DFT results

cubic chromium disilicide (space group Fm-3m, no. 225); PW91; ΔHf: 0.21 eV/atom [experiment: CrSi2 (P6222): formation enthalpy = -77.3 kJ/mol (298 K)]
tetragonal YNiGa3Ge (space group I4mm, no. 107); DFT (PBE); atomic volume: 17.9 Å3/atom
orthorhombic WCrGe2Si2 (space group Amm2, no. 38), under biaxial strain of +3% in the (001) plane, other dimensions fixed; r2SCAN+SOC; E_strain: 33.19 meV/atom; mean in-plane stress σ∥ (positive = tensile): 12.16 GPa
CuPt-type InGaAs2, under biaxial strain of +3.6% in the (0001) plane, other dimensions fixed; DFT (PBE) (remark: without LO-TO splitting); highest-frequency Γ mode without LO–TO splitting: 226 cm⁻¹
orthorhombic InGa5As6 (space group Pmm2, no. 25), [001], [100] shear strain component = +6.75%; DFT (PBEsol) (remark: doubtful: the gap is so narrow that the bands may be crossed or inverted); computed Eg (direct): 0.159 eV
tetragonal V8CN (space group P4/mmm, no. 123), pressurized to 3 GPa; DFT (PBE); DOS within ~0.2 eV of EF: 1.278 states/eV per atom
wurtzite indium monoarsenide (space group P63mc, no. 186); DFT-LDA; lowest zone-center optical phonon frequency (negative if imaginary): 38.49 cm⁻¹
WC-type tantalum monoarsenide, under biaxial strain of +3% in the (0001) plane, other dimensions fixed; DFT (PBE) (remark: without LO-TO splitting); highest-frequency Γ mode without LO–TO splitting: 224 cm⁻¹ [experiment: TaAs (I41md): highest zone-centre phonon = 261 cm⁻¹ (at room temperature, by polarised Raman scattering, on a single crystal)]
Sn2SSe (space group P4/mmm); SevenNet-l3i5 (machine-learned potential); atomic volume: 26.3 Å3/atom
trigonal GaAl2As3 (space group P3m1, no. 156), -1.6% [1-100] uniaxial strain; HSE06@PBE; computed band gap: 1.88 eV
trigonal WNb3S7Se (space group P3m1, no. 156); WC (remark: doubtful); DOS within ~0.4 eV of EF: 0.534 states/eV per atom
W2SeTe3 (space group P3m1), +2.4% uniaxial strain along [11-20]; PBE0; computed Eg (direct): 1.895 eV
Ta2NbW2C5 (space group R-3m), +3% biaxial strain in the (0001) plane; DFT (PBEsol); cell parameter a: 3.207 Å; unit-cell parameter c: 37.28 Å; volumetric mass density: 13.24 g cm⁻³; average nearest-neighbor distance: 2.217 Å; shortest C–neighbor distance in the first coordination shell: 2.190 Å; d_max from C to its first coordination shell: 2.256 Å
orthorhombic Li2NiO2; DFT (PBEsol); atomic volume: 9.2 Å3/atom [experiment: volume = 9.39 Å³/atom (diffraction)]
rock-salt chromium(III) nitride (space group Fm-3m, no. 225); WC+SOC (remark: not the ground state); magnetic moment: 1.18 Bohr magnetons per atom
tetragonal MgCdGe2P4 (space group I-4, no. 82), (001) biaxial strain, ε = -2.4%; DFT (PBEsol); lattice strain Δd/d0 of the (001) planes: 2.980 %